Computed values

r2SCAN+D4 predicts that ordered Sb2Se1.5Te0.5S in Cm has a hole conductivity effective mass (directional harmonic mean) of 0.334 m_e.
r2SCAN meta-GGA predicts that Al5GaP2As3Sb in Cm has a hole conductivity effective mass (directional harmonic mean) of 0.315 m_e and a ΔH_mix relative to Ga6P2As3Sb (Cm) and Al6P2As3Sb (Cm) of 9.715 meV/atom.
DFT (PBE) predicts that KGdOSe in R3m has a hole conductivity effective mass (directional harmonic mean) of 0.466 m_e and a largest atomic spin magnetic moment of 6.764 μ_B.
DFT (PBEsol) predicts that ordered Cd0.8Zn0.2Te in R3m has a hole conductivity effective mass (directional harmonic mean) of 0.146 m_e.
r2SCAN meta-GGA predicts that NaLiPtH4 in I-4m2 (remark: doubtful) has a hole conductivity effective mass (directional harmonic mean) of 1.865 m_e.
DFT-LDA gives ScInAlGaO6 in R3 (remark: doubtful) a hole conductivity effective mass (directional harmonic mean) of 1.542 m_e.
r2SCAN+D3(BJ)-ATM predicts that Zr4S5O3 in Pm has a hole conductivity effective mass (directional harmonic mean) of 0.671 m_e.
DFT (PBE) gives Cs4Ag2SbBi in Amm2 a hole conductivity effective mass (directional harmonic mean) of 1.445 m_e.
GLLB-SC gives ordered Hf0.5Ti0.5O2 in I-4m2 (remark: doubtful) a hole conductivity effective mass (directional harmonic mean) of 3.449 m_e.
PBE+D3(BJ) predicts that ordered Hf0.5Zr0.5Cl4 in P2 (remark: doubtful) has a hole conductivity effective mass (directional harmonic mean) of 1.991 m_e.
DFT (PBEsol) gives ordered Zn0.5Cd0.5Ge0.5Si0.5O3 in R3 (remark: doubtful) a hole conductivity effective mass (directional harmonic mean) of 2.201 m_e.
DFT (PBEsol) predicts that a free-standing 2D crystal of PbS has a hole conductivity effective mass (directional harmonic mean) of 0.154 m_e.
DFT (PBEsol) predicts that TiGe2O6 in C2 (remark: doubtful) has a hole conductivity effective mass (directional harmonic mean) of 3.958 m_e.
r2SCAN+D3(BJ) gives a free-standing 2D crystal of HfSSe in C2/m (number of layers: 3) a hole conductivity effective mass (directional harmonic mean) of 0.207 m_e.
r2SCAN+D3(BJ) gives a free-standing 2D crystal of WSeTe in P-3m1 (1 monolayer) a hole conductivity effective mass (directional harmonic mean) of 0.499 m_e.
r2SCAN meta-GGA gives orthorhombic GeS a hole conductivity effective mass (directional harmonic mean) of 0.461 m_e. In the lab, it shows a hole mass of 1.59 m_e (orthorhombic layered, along b, 77 K, ARPES).
DFT (PBEsol) gives YInO3 in R32 (remark: doubtful) a hole conductivity effective mass (directional harmonic mean) of 1.762 m_e.
PBE+D4 predicts that In8Al3GaP12 in P1 has a hole conductivity effective mass (directional harmonic mean) of 0.201 m_e.
DFT (PBE) gives CdHgZr2S6 in R32 a hole conductivity effective mass (directional harmonic mean) of 0.842 m_e.
PBE+D3 predicts that ordered Ba0.5Sr1.5OI2 in Cm (remark: doubtful) has a hole conductivity effective mass (directional harmonic mean) of 1.076 m_e.
rev-vdW-DF2 gives a free-standing 2D crystal of MgCl2 in Pmma (number of layers: 3) a hole conductivity effective mass (directional harmonic mean) of 1.068 m_e.
BLYP gives Cu6In3AlGa2O12 in P-31m (remark: doubtful) a hole conductivity effective mass (directional harmonic mean) of 3.596 m_e.
DFT (PBEsol) gives CsRbPdCl6 in F-43m (remark: doubtful) a hole conductivity effective mass (directional harmonic mean) of 1.695 m_e.
revPBE+D3(BJ) predicts that a free-standing 2D crystal of ordered GaTe0.5Se0.5 in P3m1 (number of layers: 3) has a hole conductivity effective mass (directional harmonic mean) of 1.420 m_e.